According to HSE06 hybrid DFT, Mg$_{3}$CuZn$_{2}$ in P4/mmm has a calculated E$_{g}$ of 0.00 eV.
At the r2SCAN meta-GGA level, BaSr$_{2}$Ca$_{2}$O$_{5}$ in C2/m shows a mean separation ⟨d⟩ between strontium and its 6 closest neighbors of 2.572 Å and a mean separation ⟨d⟩ between calcium and its 6 closest neighbors of 2.478 Å.
According to DFT (PBEsol), Zn$_{2}$C$_{3}$ in C2/m (remark: without LO-TO splitting) has a maximum zone-center phonon frequency (no LO-TO splitting) of 1745 cm^-1.
According to r2SCAN meta-GGA, Ru$_{3}$RhSn$_{8}$ in P422 has an atomic volume of 19.6 A^3/atom.
At the HSE06 hybrid DFT level, cristobalite-type boron arsenate ((110) in-plane biaxial strain of +2.4%, no out-of-plane cell relaxation) shows a calculated E$_{g}$ of 6.74 eV.
At the GW (G0W0@HSE06) level, H$_{2}$HgNCl in Pmma (+1% axial strain in the [010] direction) shows a calculated lowest direct band-gap energy E$_{dir}$ of 5.263 eV.
At the HISS level, Sc2Sn in I4/mmm shows a calculated E$_{g}$ of 0.00 eV.
According to AK13, ordered Mg$_{0.75}$Cd$_{0.25}$Te in P$\bar{4}$3m (under 1 GPa pressure) has a calculated E$_{g}$ of 3.16 eV. Experiment gives Mg0.75Cd0.25Te (alloy, F-43m) a band gap of 2.8 eV (film).
According to SOGGA, InGa$_{3}$P$_{2}$Sb$_{2}$ in R3m (+3% [11$\bar{2}$0]/[1$\bar{1}$00] shear strain) has an energy relative to the unstrained structure of 2.434 meV per atom and a shear component of the stress tensor of 1.022 GPa.
According to DFT (PBEsol), Pb$_{6}$S$_{3}$Se$_{2}$Te in P3m1 has an electron effective mass m* of 0.28 m0.
According to MS-PBEl, BaSrS$_{2}$O$_{8}$ in R$\bar{3}$ has a reciprocal of the direction-averaged inverse hole effective mass of 2.721 m0.
At the r2SCAN meta-GGA level, fcc iridium ((111) biaxial strain, ε = -1.6%) shows a resistivity–mean free path product in the basal plane of 3.728 10⁻¹⁶ Ω m², a ρλ along the c-axis of 3.550 10⁻¹⁶ Ω m², an energy relative to the unstrained structure of 19.59 meV per atom and a mean in-plane normal stress in the tension-positive convention of -14.44 GPa.
At the DFT-LDA level, Pb$_{3}$Sn$_{2}$Se$_{4}$Te in R3m (+6.75% [0001]/[1$\bar{1}$00] shear strain) shows an energy relative to the unstrained structure of 20.01 meV per atom and a shear component of the stress tensor of 3.440 GPa.
According to LAK, AuAl in P6$_{3}$/mmc has an atomic volume of 18.9 A^3/atom.
At the r2SCAN meta-GGA level, RuIrGeSi in P4mm shows an atomic volume of 13.5 A^3/atom.
According to GLLB-SC, MgGa$_{2}$SnN$_{4}$ in I$\bar{4}$2m has an electron effective mass m* of 0.18 m0.